First-principles data

tetragonal Cu6PdPt (P4/mmm) by hybrid DFT (HSE06) => electronic density of states near the Fermi level (within about 0.4 eV) 0.244 states/eV per atom
BaRhAl6 (P4/mmm), neutral Rh interstitial, 32-atom cell by hybrid DFT (HSE06) => electronic density of states near the Fermi level (within about 0.4 eV) 0.328 states/eV per atom
orthorhombic Cr5V (Cmmm), neutral vacant Cr site (Va_Cr) (next to 8 Cr), calculated in a cell of 24 atoms by mTASK => electronic density of states near the Fermi level (within about 0.4 eV) 0.650 states/eV per atom
orthorhombic Ir3RuY2Si4 (C222), Sb replacing Si (Sb_Si) (site 2 of 3), 1 in every 12 substituted by r2SCAN+SOC => electronic density of states near the Fermi level (within about 0.4 eV) 0.425 states/eV per atom
hexagonal PtCa2Ge3 (P6/mmm), Ba replacing Ca (Ba_Ca) (next to 8 Ge and 4 Pt), 1 in every 8 substituted by DFT (r2SCAN) => electronic density of states near the Fermi level (within about 0.4 eV) 0.268 states/eV per atom
tetragonal Mo2Ta (I4/mmm), neutral vacant Ta site (Va_Ta), calculated in a cell of 27 atoms by hybrid DFT (HSE06) => electronic density of states near the Fermi level (within about 0.4 eV) 0.541 states/eV per atom
tetragonal CuRh3 (I4/mmm) by DFT (r2SCAN) => electronic density of states near the Fermi level (within about 0.4 eV) 1.404 states/eV per atom
tetragonal ZnAg2GeTe4 (I-42m), I replacing Te (I_Te), 1 in every 16 substituted by hybrid DFT (HSE06) => electronic density of states near the Fermi level (within about 0.4 eV) 0.108 states/eV per atom
monoclinic Mo3Ti5C2N2 (C2) by r2SCAN+SOC => electronic density of states near the Fermi level (within about 0.4 eV) 0.597 states/eV per atom
monoclinic Mo2W3Ta2 (C2/m), Ti replacing Ta (Ti_Ta), 1 in every 8 substituted by DFT-LDA => electronic density of states near the Fermi level (within about 0.4 eV) 0.608 states/eV per atom
orthorhombic Al7Cu3Ni4 (Amm2), Cd replacing Cu (Cd_Cu) (site 2 of 3), 16.7% Cd doping by DFT-LDA => electronic density of states near the Fermi level (within about 0.4 eV) 0.284 states/eV per atom
4H-BaRuO3 (P63/mmc), Bi substituting for Ru, 1 in 8 by hybrid DFT (HSE06) => electronic density of states near the Fermi level (within about 0.4 eV) 0.349 states/eV per atom
rhombohedral YCaSeS (R3m), neutral Y self-interstitial (Y_i), calculated in a cell of 28 atoms by r2SCAN+D3(BJ)-ATM+SOC => electronic density of states near the Fermi level (within about 0.4 eV) 0.329 states/eV per atom
orthorhombic Ti4C3O (Cmmm), neutral vacant C site (Va_C) (site 1 of 2), calculated in a cell of 32 atoms by DFT (r2SCAN) => electronic density of states near the Fermi level (within about 0.4 eV) 0.341 states/eV per atom
cubic AlCo2Ta (Fm-3m), Mn replacing Co (Mn_Co), 1 in every 16 substituted by rev-vdW-DF2 => electronic density of states near the Fermi level (within about 0.4 eV) 0.555 states/eV per atom, spin polarisation of the electronic states near the Fermi level 7.28 %, net μ_spin per cell 13.77 μB, highest spin moment of any atom 1.029 μB
orthorhombic AuIrLa3 (Cmcm) by DFT (r2SCAN) => electronic density of states near the Fermi level (within about 0.4 eV) 0.886 states/eV per atom
monoclinic Nb7TaAsP7 (P2), neutral vacant Nb site (Va_Nb) (site 5 of 5), calculated in a cell of 32 atoms by HSE03 => electronic density of states near the Fermi level (within about 0.4 eV) 0.333 states/eV per atom
tetragonal RhNbTaTi (P4mm) by MVS => electronic density of states near the Fermi level (within about 0.4 eV) 0.719 states/eV per atom
cubic Ir3Nb (Pm-3m), Co replacing Ir (Co_Ir), 4.17% Co doping by r2SCAN+SOC => electronic density of states near the Fermi level (within about 0.4 eV) 0.430 states/eV per atom
monoclinic Ga3PtSr (C2/c) by SG4 => electronic density of states near the Fermi level (within about 0.4 eV) 0.351 states/eV per atom
orthorhombic Ta4N3 (Fmmm) by DFT (PBEsol) => electronic density of states near the Fermi level (within about 0.4 eV) 0.334 states/eV per atom
monoclinic CuAuSi2 (P2/m) by HISS => electronic density of states near the Fermi level (within about 0.4 eV) 0.108 states/eV per atom
orthorhombic Sn2InAu7Sb2 (Fmmm) by DFT (r2SCAN) => electronic density of states near the Fermi level (within about 0.4 eV) 0.415 states/eV per atom
D022 Al3Ti (I4/mmm), Pt replacing Al (Pt_Al) (site 2 of 2), 1 in every 27 substituted by rev-vdW-DF2 => electronic density of states near the Fermi level (within about 0.4 eV) 0.545 states/eV per atom
D019 SnMn3 by DFT (PBEsol) => electronic density of states near the Fermi level (within about 0.4 eV) 1.250 states/eV per atom, spin polarisation of the electronic states near the Fermi level 31.95 %, highest spin moment of any atom 1.647 μB; vs expt.: ordered moment = 3 μB (hexagonal, AB-stacked breathing kagome, for Mn, neutron diffraction)
tetragonal Pd7W (I4/mmm), Pt replacing Pd (Pt_Pd) (next to 8 Pd and 4 W), 1 in every 28 substituted by hybrid DFT (HSE06) => electronic density of states near the Fermi level (within about 0.4 eV) 0.552 states/eV per atom
triclinic Zr4Hf2S3 (P-1) by N12 => electronic density of states near the Fermi level (within about 0.4 eV) 0.470 states/eV per atom, mixing enthalpy with respect to P-3m1 Zr2S and P-3m1 Hf2S 2.223 meV per atom
rhombohedral AlGa4PSb4 (R3m), Cd replacing Ga (Cd_Ga) (site 3 of 4), 1 in every 12 substituted by r2SCAN+SOC => electronic density of states near the Fermi level (within about 0.4 eV) 0.134 states/eV per atom
hexagonal Pd6YCa (P-6m2) by rev-vdW-DF2 => electronic density of states near the Fermi level (within about 0.4 eV) 0.756 states/eV per atom
rock-salt NbC (Fm-3m) by DFT (PBEsol) => electronic density of states near the Fermi level (within about 0.4 eV) 0.362 states/eV per atom
hexagonal Pt2B (P63/mmc), Fe replacing Pt (Fe_Pt), 1 in every 16 substituted by DFT (r2SCAN) => electronic density of states near the Fermi level (within about 0.4 eV) 0.471 states/eV per atom, spin polarisation of the electronic states near the Fermi level -8.89 %, net μ_spin per cell 3.22 μB, highest spin moment of any atom 3.004 μB
ZrTiTe4 (P2/m) by rVV10 => electronic density of states near the Fermi level (within about 0.4 eV) 0.484 states/eV per atom